AlCuPt (P3m1) was studied in PBE, where its near-Fermi-level density of states (DOS, window half-width ≈ 0.2 eV) equals 0.451 states/eV per atom and its mean carrier speed at the Fermi energy equals 6.788 10⁵ m/s. Within HSE06@PBE, hexagonal K₃Sb (external pressure of 4 GPa) is found to have a calculated smallest direct gap of 1.412 eV. Experiment gives K3Sb (α, P63/mmc) at ambient pressure a band gap of 1.1 eV. Y2Ni3PCl (R3m) (+1% uniaxial strain along [0001]) was studied in MACE-MPA-0 (machine-learned potential) (remark: doubtful: it relaxed to a cell whose proportions differ from the given one's by over 8%), where its strain energy per atom equals 0.163 meV atom⁻¹ and its uniaxial tensile stress (negative in compression) equals 0.266 GPa. NiPS₃ (C2/m) was studied in LDA (remark: doubtful: the gap is so narrow that the bands may be crossed or inverted), where its calculated E_gap equals 0.11 eV. As measured, it has an optical gap of 1.8 eV (roughly, the onset of absorption above weak d–d peaks, between 10 and 400 K, by spectroscopic ellipsometry, on a single crystal). SnMgN₂ (R3m) was studied in LDA, where its V/N equals 13.7 Å3/atom. rutile (TiO₂) (uniaxial [100] strain of +1%) was studied in HSE06, where its calculated smallest direct gap equals 3.397 eV. In the lab, unstrained TiO2 (rutile, P42/mnm) shows a smallest direct gap of 3.2 eV. CuCoNb (Imma) (+1.6% (001) biaxial strain) was studied in r²SCAN, where its net magnetic moment μ equals 0.58 μ_B/atom. Within MACE-MPA-0 (machine-learned potential), Zn₄SnSeTe₄ (R3m) (remark: doubtful: it includes the strain energy of another functional's geometry) is found to have an E_f of -0.25 eV atom⁻¹. A sheet of ordered W₀.₅Mo₀.₅S₂ was studied in SevenNet-0 (machine-learned potential) (remark: doubtful), where its E_f equals -0.85 eV atom⁻¹. Within MACE-MPA-0 (machine-learned potential), Co₄MoTi (F4̄3m) (remark: without LO-TO splitting) is found to have a highest phonon wavenumber at q = 0 (without LO–TO splitting) of 312 cm⁻¹. WO₃ (Pm3̄m) was studied in vdW-DF-cx, where its lowest zone-center optical phonon frequency (negative if imaginary) equals -255.7 cm⁻¹. Within LDA, Sc2GaAlO6 (Cm) is found to have an E_f of -3.30 eV atom⁻¹. Within LDA, PtZrS₄ (P2/m) (+3% axial strain along [010] at fixed cross-section) (remark: doubtful: it includes the strain energy of another functional's geometry) is found to have a strain energy per atom of 15.10 meV atom⁻¹. SnHf₂Ba₃O₉ (P3̄m1) was studied in MACE-MPA-0 (machine-learned potential), where its elastic stiffness c44 equals 92.31 GPa. Ni₆TiGe₃Si₃ (P6̄m2) was studied in PBEsol, where its near-Fermi-level density of states (DOS, window half-width ≈ 0.4 eV) equals 0.605 states/eV per atom, its degree of spin polarisation around E_F equals -1.32 % and its largest local magnetic moment (spin contribution) equals 0.239 Bohr magnetons. Within PBEsol, NiPdGe (P3m1) (+1.6% (0001) biaxial strain) (remark: doubtful: it relaxed to a cell whose proportions differ from the given one's by over 8%) is found to have a near-Fermi-level density of states (DOS, window half-width ≈ 0.2 eV) of 0.568 states/eV per atom, a strain energy per atom of 3.488 meV atom⁻¹ and an average of the two in-plane principal stresses (tension taken as positive) of 3.248 GPa.